[PET-MAD-S 1.6 (machine-learned potential)] Sc4IrCuZn2 (space group R-3m, No. 166): softest optical mode frequency at q = 0 (negative if unstable) = 75.79 cm-1
[GFN1-xTB (tight binding)] NbWS2Se2 (space group P-6m2, No. 187): softest optical mode frequency at q = 0 (negative if unstable) = 14.76 cm-1
[SevenNet-l3i5 (machine-learned potential)] Nb2CN (space group Pmm2, No. 25): softest optical mode frequency at q = 0 (negative if unstable) = 145.6 cm-1
[PET-MAD-S 1.6 (machine-learned potential)] Zr2CN (space group P4/mmm, No. 123), uniaxially strained by +0.75% along [100]: softest optical mode frequency at q = 0 (negative if unstable) = 187.7 cm-1
[r2SCAN meta-GGA] SnGe3 (space group P63mc), -1% biaxial strain in the (0001) plane: softest optical mode frequency at q = 0 (negative if unstable) = 41.25 cm-1
[MACE-MPA-0 (machine-learned potential)] Au2CuInSn4 (space group P2/m, No. 10): softest optical mode frequency at q = 0 (negative if unstable) = -28.10 cm-1
[DFT (PBEsol)] NaLiTa2O6 (space group Pmm2): softest optical mode frequency at q = 0 (negative if unstable) = 68.29 cm-1
[DFT (PBE)] CuPt-ordered Ga2PAs, uniaxially strained by +0.5% along [11-20]: softest optical mode frequency at q = 0 (negative if unstable) = 69.08 cm-1
[DFT (PBE)] vaterite calcium carbonate (Ama2 model): softest optical mode frequency at q = 0 (negative if unstable) = 93.81 cm-1, mean clamped-ion dielectric constant = 2.722, directionally averaged long-wavelength refractive index = 1.650; vs measured: CaCO3 (R-3c): electronic permittivity = 2.63 (in the basal plane, infrared reflectance); CaCO3 (calcite): refractive index = 1.658 (at 589 nm, one index of a birefringent crystal)
[PET-MAD-S 1.6 (machine-learned potential)] Ga2AlAs2Sb (space group Imm2): softest optical mode frequency at q = 0 (negative if unstable) = 67.01 cm-1
[DFT (PBE)] 2H-gallium antimonide: softest optical mode frequency at q = 0 (negative if unstable) = 38.26 cm-1
[GFN1-xTB (tight binding)] GeSi3 (space group P-4m2, No. 115): softest optical mode frequency at q = 0 (negative if unstable) = 101.7 cm-1